r2SCAN predicts that BaScGa (space group P4/nmm) has a cell volume per atom of 30.9 Å3/atom.
Experiment gives HgF (I4/mmm) at ambient pressure a volume of 18.25 Å³/atom (diffraction). rVV10 predicts that HgF (space group I4/mmm) (pressure: 2 GPa) has a cell volume per atom of 18.1 Å3/atom.
In the lab, SrO (Fm-3m) shows a volume of 17.19 Å³/atom (298 K, diffraction). LDA predicts that rocksalt SrO (space group Fm-3m) has a cell volume per atom of 16.2 Å3/atom.
SOGGA11 gives SrOs2O6 (space group P-31m) a cell volume per atom of 15.1 Å3/atom.
BEEF-vdW predicts that AuS2I (space group C2221) has a cell volume per atom of 33.1 Å3/atom.
r2SCAN predicts that Al5As3Se3 (space group Pmm2) has a cell volume per atom of 24.1 Å3/atom.
r2SCAN gives Hg4ZnS4Se (space group R3m) a cell volume per atom of 25.3 Å3/atom.
HSEsol gives TiPdAu (space group I4mm) a cell volume per atom of 15.4 Å3/atom.
PBEsol predicts that Pt4AuCuSn2 (space group Amm2) has a cell volume per atom of 16.1 Å3/atom.
PBEsol predicts that Al3BN2P2 (space group P-4m2) has a cell volume per atom of 12.8 Å3/atom.
PET-OMAD-S (machine-learned potential) gives NiAs-type BaO (P63/mmc before relaxation) a cell volume per atom of 20.1 Å3/atom.
LDA gives In2Al2NAs3 (space group P3m1) a cell volume per atom of 21.9 Å3/atom.
PBEsol predicts that CsRbNa2TiTe4 (space group P2) has a cell volume per atom of 40.5 Å3/atom.
SevenNet-0 (machine-learned potential) gives MoPtNi2 (space group I4/mmm) (remark: doubtful: it relaxed to a cell whose proportions differ from the given one's by over 8%) a cell volume per atom of 13.0 Å3/atom.
r2SCAN predicts that BaSrO4 (space group Cmmm) (biaxially strained by -1% in the (100) plane) has a cell volume per atom of 15.1 Å3/atom.
r2SCAN gives Cs2KIrBr6 (space group Fm-3m) a cell volume per atom of 35.3 Å3/atom.
WC predicts that SrCuO2 (space group Cmcm) (biaxially strained by -3% in the (010) plane) has a cell volume per atom of 13.5 Å3/atom.
PET-MAD-S 1.6 (machine-learned potential) gives RuAl2 (space group Fddd) a cell volume per atom of 13.8 Å3/atom.
r2SCAN predicts that MgLu3N (space group Pm-3m) has a cell volume per atom of 21.2 Å3/atom.
MACE-MPA-0 (machine-learned potential) gives Ir3Zn (space group P-6m2) a cell volume per atom of 14.4 Å3/atom.
r2SCAN+D3(BJ) gives LiGaSSe (space group R3m) a cell volume per atom of 19.2 Å3/atom.
When unstrained InSb (F-43m) is measured, the volume is 34.12 Å³/atom (diffraction). r2SCAN predicts that InSb (space group Cmcm) (biaxially strained by +2.4% in the (010) plane) has a cell volume per atom of 29.7 Å3/atom.
PBEsol predicts that LiAgSe (space group F-43m) has a cell volume per atom of 19.3 Å3/atom.
PET-OMat-S (machine-learned potential) gives Ti6HfNb2In3 (space group Cmmm) a cell volume per atom of 18.9 Å3/atom.